With r2SCAN, we obtain for CrB-type PtNd an atomic volume of 24 Å³ per atom. Measurements on it find a volume of 23.51 Å³/atom (diffraction). Calculations on Pt(111) with a surface layer of Pt3Sn (T = 160 °C, strain = +1.8%) with RPBE energies in a Boltzmann average over cells with 0 to 3 CO yield a θ_CO of 0.24 ML. Calculations on Al2PtRu (space group P4/mmm) with r2SCAN yield a net magnetic moment μ of 0.0 μB/atom. With r2SCAN+rVV10, we obtain for BaScSn (space group I4/mmm) a net magnetic moment μ of 0.0 μB/atom.